At the PET-OMat-S (machine-learned potential) level, a palladium dopant on a tin site in stannite-type Cu2HgSnSe4 (site fraction 1/5) shows an energy of substitution of 1.26 eV.

According to TPSS, a neutral selenium vacancy (site 2 of 2) in Pb8SSe6Te [Cmmm, No. 65] (32-atom supercell, referenced to the pure elements) (remark: doubtful: it includes the strain energy of another functional's geometry) has a formation energy E_f of 2.42 eV.

At the r²SCAN+D3(BJ) level, the titanium sulfide TiS3 [Cmcm, No. 63] shows a V/N of 18.7 Å³ per atom. In the lab, TiS3 (P21/m) shows a volume of 18.12 Å³/atom (293 K, diffraction).

At the HSE level, neutral interstitial hydrogen in RbMnO6I [P312, No. 149] (periodic cell with 27 atoms) shows a theoretical largest gap near E_F of 2.124 eV, a theoretical highest occupied to lowest unoccupied eigenvalue gap of 1.371 eV, a total spin magnetic moment of the cell of 8 μ_B and a largest on-site spin moment of 2.867 μ_B.

According to HSE, Sc2TeS (11-20) [P6_3/mmc, No. 194] (9.5 Å thick film) (remark: doubtful: it includes the strain energy of another functional's geometry) has a surface energy per unit area of 0.91 J/m^2.

According to HSEsol, a phosphorus dopant on a bismuth site in rhombohedral Ba2BiSbO6 (site fraction 1/4) has a theoretical largest gap near E_F of 2.163 eV and a theoretical highest occupied to lowest unoccupied eigenvalue gap of 2.163 eV.

According to r²SCAN+rVV10+SOC, the (110) surface plane of Ru-Pt-Ga compound Ru2PtGa3 [P4/mmm, No. 123] (8.6 Å thick film) has a theoretical band gap E_g of 0.00 eV.

According to r²SCAN, the rubidium manganese selenide Rb2Mn3Se4 [Ibam, No. 72] (remark: not the ground state) has a theoretical largest gap near E_F of 1.328 eV and a theoretical highest occupied to lowest unoccupied eigenvalue gap of 1.328 eV.

At the GGA-PBEsol level, a hafnium dopant on a niobium site in niobium telluride NbTe4 [C2/c, No. 15] (site fraction 1/6) shows a theoretical highest occupied to lowest unoccupied eigenvalue gap of 0.000 eV.

According to r²SCAN, La5TaNbO12 [C2] has a V/N of 15.6 Å³ per atom.

At the HSE level, Ta substituting for Sc in 2H-ScCuO2 [P63/mmc] (1 in 8) (remark: doubtful: it includes the strain energy of another functional's geometry) shows an energy of substitution of 4.45 eV.

At the GGA-PBEsol level, a bismuth dopant on an antimony site (4-fold site) in barium palladium antimonide BaPd2Sb2 [P4/nmm, No. 129] (site fraction 1/12) (remark: doubtful: it relaxed to a cell whose proportions differ from the given one's by over 8%) shows an energy of substitution of 0.34 eV.

According to GGA-PBEsol, the (110) surface plane of Sc-Pd-Cu compound Sc8PdCu2 [C2/m, No. 12] (13.4 Å thick film) has a work function Φ of 3.16 eV.

At the r²SCAN+D3(BJ) level, In7GaSe5S3 [Pm, No. 6] shows a mean interlayer spacing ⟨d⟩ of 8.321 Å.

According to HSE, a neutral Ir-on-Ni antisite (5-fold site) in La2Ni3IrGe4 [P4mm] (30-atom cell, from the pure elements) (remark: doubtful: it includes the strain energy of another functional's geometry) has a formation energy E_f of -0.46 eV.

According to r²SCAN, the Fe-Ga-Al-In compound Fe2Ga8AlIn [I4/m, No. 87] (remark: doubtful: the cell and its end members may not have kept one structure) has a mixing energy relative to FeGa4Al and FeGa4In in the I4/mcm structure of 5.674 meV/atom.

According to LDA, a neutral sulfur vacancy (next to 1 Cd and 3 Zn) in cadmium zinc sulfide CdZn2S3 [R3m, No. 160] (periodic cell with 24 atoms) has a theoretical largest gap near E_F of 1.488 eV and a theoretical highest occupied to lowest unoccupied eigenvalue gap of 1.488 eV.

At the LDA level, the copper zirconium sulfide Cu2ZrS3 [C2/m, No. 12] shows a theoretical direct band gap of 0.637 eV.

At the HSE level, the molybdenum carbide Mo2C [P-31m, No. 162] (remark: doubtful: it includes the strain energy of another functional's geometry) shows an enthalpy of formation of -0.13 eV per atom. As measured, Mo2C (hexagonal, P63/mmc) has a formation enthalpy of -11 kcal/mol, or -0.159 eV/atom.

According to SevenNet-0 (machine-learned potential), Pd substituting for Co in CoSi4 [I4/mmm] (1 in 5) has an energy of substitution of 0.60 eV.

At the optB88-vdW+U level, the barium copper oxide Ba2CuO3 [Immm, No. 71] shows a near-Fermi-level density of states (DOS, window half-width ≈ 0.4 eV) of 0.130 states/eV per atom.

According to WC, NiPO4 [I4_1md, No. 109] (remark: doubtful) has a hole effective mass (harmonic mean over directions) of 2.392 m_e.

According to PET-MAD-S 1.6 (machine-learned potential), Cd2HgS2Te [Imm2, No. 44] (remark: without LO-TO splitting) has a highest-frequency Γ mode without LO–TO splitting of 272 cm⁻¹.

At the r²SCAN+SOC level, a tungsten dopant on a hafnium site (site 1 of 4) in titanium hafnium niobium carbide TiHf4NbC6 [P3m1, No. 156] (site fraction 1/16) (remark: doubtful) shows an energy of substitution of 2.01 eV.